Calculations on As2GaSc in #26 with DD-r2SCANH with spin-orbit coupling yield a calculated energy band gap of 1.4 eV.
With DFT-r2SCAN, we obtain for Al4As2Cu in #166 a density ρ of 3.81 g/cc, a cohesive energy of the solid of 3.73 eV per atom and a density of states at the Fermi energy of 0.21 per eV per atom.
With r2SCAN+rVV10, we obtain for the (105) As2Be11P6Sr surface in #119 (remark: may be polar) a γ_surf of 0.9 J/m².
Calculations on B4 MgS with DFT-HSE06 yield a calculated min. direct gap of 4.56 eV.
With r2SCAN+U, we obtain for O6Pt2V in #12 a density ρ of 9.08 g/cc and an energy above the lowest-energy combination of other phases of 31 meV per atom.
With DFT-HSE06, we obtain for As2Ba2ClLa in #59 an average volume per atom of 34 Å3/atom.
With DFT-r2SCAN, we obtain for WC-type SZr in #187 (remark: only rough, in a semimetal) an ωp,mid/ωp,max (principal values) of 0.94.
With DFT-HSE06, we obtain for spinel Co2O4Zn (temperature: 300) a lattice thermal conductivity (LTC) along the highest-LTC direction, HSE06-BTE, 300 K of 65.35 W m-1 K-1, an orientation-averaged phonon thermal conductivity at room temperature excluding phonon-isotope scattering (BTE with the HSE06 hybrid functional) of 68.36 W m-1 K-1, a fraction of the scattering of heat-carrying phonons arising from four-phonon (4ph) processes in an HSE06 Boltzmann transport calculation at room temperature of 3.6 %, a MFP below which phonons contribute 50% of κ_lat at room temperature (HSE06, BTE) of 233.9 nm, a 300 K lattice thermal conductivity (LTC) along a from the Peierls–Boltzmann equation using HSE06 of 65.35 W m-1 K-1 and a bb component of the lattice thermal conductivity tensor at room temperature (BTE with HSE06 force constants) of 65.35 W m-1 K-1.
With DFT-r2SCAN, we obtain for α-cristobalite O2Si in #92 an E_form of -3.0 eV per atom. Experiment gives it a formation enthalpy of -909 kJ/mol, or -3.14 eV/atom (α-cristobalite, 298 K).
With r2SCAN+rVV10, we obtain for AlBa2RbTe4 in #62 an average volume per atom of 38 Å3/atom.
With DFT-r2SCAN, we obtain for Ge2Lu2O7 in #12 an average volume per atom of 14 Å3/atom. When Ge2Lu2O7 (P41212) is measured, the volume is 12.43 Å³/atom (diffraction).
With r2SCAN+rVV10, we obtain for SiTa2Te4 in #14 a shear modulus G of 26 GPa and an E of 65 GPa.